[MACE-MPA-0 (machine-learned potential)] tetragonal Hf3Si2 (space group P4/mbm), -1% (110) biaxial strain: volume = 17.6 Å³/atom
[SevenNet-0 (machine-learned potential)] hexagonal La2Al3Ge (space group P-6m2): volume = 24.6 Å³/atom
[hybrid DFT (HSE06)] MgAlGaSnAs4 (space group I-4), at 4 GPa: volume = 23.8 Å³/atom
[DFT (LDA)] tetragonal PtCu4 (space group I4/m): volume = 11.7 Å³/atom
[PET-OMAD-S (machine-learned potential)] rhombohedral Sr3VPO8 (space group R3m), external pressure of 10 GPa: volume = 12.1 Å³/atom
[DFT (r2SCAN)] CdZn2S2Se (space group Cmc21): volume = 22.3 Å³/atom
[HISS] orthorhombic Zr3In (space group Pmmm): volume = 22.7 Å³/atom; vs observed: Zr3In (Pm-3m): volume = 22.18 Å³/atom (diffraction)
[hybrid DFT (HSE06)] ZnTiO3 (space group P-1): volume = 14.3 Å³/atom
[PET-MAD-S 1.6 (machine-learned potential)] trigonal Hf2TiSnC4 (space group P3m1): volume = 15.1 Å³/atom
[DFT (r2SCAN)] trigonal La2SSeH2 (space group P-3m1): volume = 19.0 Å³/atom
[DFT (r2SCAN)] Ac4N2Te3 (space group C2/m): volume = 32.3 Å³/atom
[PET-OMat-S (machine-learned potential)] orthorhombic ordered Ga0.8Al0.2As (space group Imm2): volume = 23.8 Å³/atom